Task: estimate the r2SCAN+U result for Ba2VO(PO4)2 [C2/c].
Answer: Ba RMS displacement per axis at 298 K 0.098 Å, V RMS displacement per axis at 298 K 0.082 Å, P RMS displacement per axis at 298 K 0.081 Å and O RMS displacement per axis at 298 K 0.112 Å

Task: estimate the r2SCAN+U result for Y2FeCrO6 [P21/c, no. 14].
Answer: rms displacement u_rms of Y along [100] at T = 298 K 0.067 Å, square root of the b-axis mean-square displacement of Y at 298 K 0.061 Å, rms vibrational amplitude of yttrium in the c direction at 298 K 0.069 Å, rms displacement u_rms of Fe along [100] at T = 298 K 0.063 Å, square root of the b-axis mean-square displacement of Fe at 298 K 0.063 Å and rms vibrational amplitude of iron in the c direction at 298 K 0.062 Å

Q: What does DFT-r2SCAN give for Ac2O3 [P-3m1, no. 164]?
A: The average vibrational frequency of the actinium atoms is 106 cm-1 and the average vibrational frequency of the oxygen atoms is 315 cm-1.

Task: estimate the r2SCAN + SOC result for PdSnSe3 [C2/m, no. 12] (remark: The undoped crystal's own electrons and holes change the coefficient by 10 μV/K or more up to 10¹⁹ per cm³ at 900 K, and the second set's often at heavier doping and lower temperature too. Those values hang on the gap, and on giving electrons and holes the same relaxation time. r2SCAN usually makes a gap too narrow. HSE06 gives these bands a gap of 1.42 eV).
Answer: intrinsic Seebeck coefficient at 600 K with DOS scattering -510 uV/K and intrinsic Seebeck coefficient at 900 K with DOS scattering -334 uV/K

Task: estimate the DFT-r2SCAN result for AuAsO4 [C2/c, no. 15].
Answer: total (electronic + ionic) dielectric constant 6

Task: estimate the HSE06 + SOC result for holes in the valence band of BaCa6V4O17 [R-3m, no. 166] (remark: The holes are so heavy that they may hop rather than move in bands, which the calculation assumes).
Answer: peak τ-scaled power factor σS²/τ at 300 K 0.99 ×10¹⁰ W/(m K² s), peak τ-scaled power factor σS²/τ at 600 K 0.56 ×10¹⁰ W/(m K² s) and peak τ-scaled power factor σS²/τ at 900 K 0.41 ×10¹⁰ W/(m K² s)

Q: What does DFT-r2SCAN give for η-carbide Mo6Ni6C?
A: The maximum phonon frequency is 568 cm-1, the ⟨ωph⟩ is 230 cm-1, the first-moment Debye temperature is 441 K, the largest gap in the phonon spectrum is 211 cm-1, the E_ZPE is 42.7 meV/atom and the specific heat at constant volume at 298 K is 0.307 J g⁻¹ K⁻¹.
In the lab, it shows a Debye temperature of 504 K (calorimetric, T^3 term of low-temperature specific heat).

Task: estimate the DFT-r2SCAN result for PtS2 [Fd-3m, no. 227].
Answer: maximum phonon frequency 366 cm-1, ⟨ωph⟩ 249 cm-1, first-moment Debye temperature 479 K, largest gap in the phonon spectrum 64 cm-1, E_ZPE 46.4 meV/atom and specific heat at constant volume at 298 K 0.252 J g⁻¹ K⁻¹

Task: estimate the r2SCAN + SOC result for holes in CaAl2Sb2O7 [R32].
Answer: Seebeck coefficient α for a doping density of 1e+18/cm³ at 600 K 731 uV/K, Seebeck coefficient α for a doping density of 1e+19/cm³ at 600 K 533 uV/K, Seebeck coefficient α for a doping density of 1e+20/cm³ at 600 K 338 uV/K and Seebeck coefficient α for a doping density of 1e+21/cm³ at 600 K 166 uV/K

Q: What does DFT-r2SCAN give for lead-tin yellow type I (Pb2SnO4) [P42/mbc, no. 135]?
A: The average on-site force constant of Pb is 161 N/m, the average on-site force constant of Sn is 391 N/m and the average on-site force constant of O is 174 N/m.

Task: estimate the r2SCAN + SOC result for mobile electrons in Ag3AsS4 [Pmn21, no. 31] (remark: The undoped crystal's own electrons and holes change the coefficient by 10 μV/K or more up to 10¹⁸ per cm³ at 900 K, and the second set's often at heavier doping and lower temperature too. Those values hang on the gap, and on giving electrons and holes the same relaxation time. r2SCAN usually makes a gap too narrow. HSE06 gives these bands a gap of 1.56 eV).
Answer: maximum power factor per unit relaxation time (PF/τ) for Seebeck magnitudes ≥ 100 μV/K at 600 K 4.3 ×10¹⁰ W/(m K² s) and maximum power factor per unit relaxation time (PF/τ) for Seebeck magnitudes ≥ 100 μV/K at 900 K 7.9 ×10¹⁰ W/(m K² s)

Task: estimate the HSE06 + SOC result for holes in Ca4ZnO5 [I4].
Answer: Seebeck coefficient α for a doping density of 1e+18/cm³ at 300 K 797 uV/K, Seebeck coefficient α for a doping density of 1e+19/cm³ at 300 K 598 uV/K, Seebeck coefficient α for a doping density of 1e+20/cm³ at 300 K 400 uV/K and Seebeck coefficient α for a doping density of 1e+21/cm³ at 300 K 200 uV/K

Q: What does r2SCAN + SOC give for mobile electrons in SnICl [Pnma, no. 62]?
A: The peak τ-scaled power factor σS²/τ at 300 K is 10 ×10¹⁰ W/(m K² s), the peak τ-scaled power factor σS²/τ at 600 K is 27 ×10¹⁰ W/(m K² s) and the peak τ-scaled power factor σS²/τ at 900 K is 41 ×10¹⁰ W/(m K² s).

Task: estimate the DFT-r2SCAN result for Zr2NiRuSb2 [I-42d, no. 122] (remark: signs depend on the cell's orientation).
Answer: linear electrooptic coefficient r63 (electronic only) -0.54 pm/V and linear electrooptic coefficient r41 (electronic only) -0.54 pm/V

Q: What does DFT-r2SCAN give for β-LiUO2(AsO4) [P-1]?
A: The energy above the ground-state hull is 0.0 meV/atom, the energy of cohesion is 5.41 eV/atom, the volumetric mass density is 5.29 g/cc and the ΔEf with SOC is -2.427 eV/atom.

Task: estimate the HSE06 + SOC result for LaTe2 [Pma2, no. 28].
Answer: intrinsic Seebeck coefficient along the c axis at 300 K -83 uV/K, intrinsic Seebeck coefficient along the c axis at 600 K -131 uV/K and intrinsic Seebeck coefficient along the c axis at 900 K -152 uV/K

Q: What does r2SCAN+U give for Sr2Ni(BO3)2 [C2/m, no. 12] (at 600 K)?
A: The cubic anharmonic force as a percentage of the harmonic force at classical thermal displacements is 20, the four-phonon percentage of the total scattering rate of heat-carrying phonons is 14 and the percentage contribution of tunneling to thermal conductivity is 21.

Task: estimate the DFT-r2SCAN result for PdSi4P4 [P1, no. 1] (at 300 K).
Answer: frequency at 50% cumulative lattice thermal conductivity 60 cm-1 and frequency at 90% cumulative lattice thermal conductivity 134 cm-1

Task: estimate the HSE06 + SOC result for holes in the valence band of Ru2SbAs3 [Pm, no. 6].
Answer: Seebeck coefficient α for a doping density of 1e+18/cm³ at 900 K 242 uV/K, Seebeck coefficient α for a doping density of 1e+19/cm³ at 900 K 439 uV/K, Seebeck coefficient α for a doping density of 1e+20/cm³ at 900 K 287 uV/K and Seebeck coefficient α for a doping density of 1e+21/cm³ at 900 K 140 uV/K

Q: What does DFT-r2SCAN give for LaRh2B2C [I4/mmm, no. 139]?
A: The maximum phonon frequency is 1221 cm-1, the ⟨ωph⟩ is 343 cm-1, the first-moment Debye temperature is 658 K, the largest gap in the phonon spectrum is 364 cm-1, the E_ZPE is 63.8 meV/atom and the specific heat at constant volume at 298 K is 0.310 J g⁻¹ K⁻¹.

Q: What does DFT-r2SCAN give for Li4MoO5 [P-1, no. 2]?
A: The total (electronic + ionic) dielectric constant is 20.

Task: estimate the DFT-r2SCAN result for Hf2Ni2InSb [I-42d, no. 122].
Answer: maximum e33 over all directions 0.08 C/m², maximum longitudinal piezoelectric strain constant 0.5 pC/N, maximum piezoelectric strain constant in shear 0.9 pC/N, absolute value of the hydrostatic piezoelectric modulus dh 0.0 pC/N, highest longitudinal piezoelectric coefficient g 2.3 mV m/N and maximum thickness-mode electromechanical coupling coefficient k_t² 0.0 %

Task: estimate the DFT-r2SCAN result for CeHf3O8 [P1].
Answer: mean atomic volume 12 Å3/atom

Task: estimate the DFT-r2SCAN result for LiTcO4·3H2O [P63mc, no. 186].
Answer: Kurtz–Perry effective second-harmonic generation coefficient dKP 1.11 pm/V, max. d_SHG (all polarizations parallel) 1.32 pm/V and Miller δ 0.204 pm/V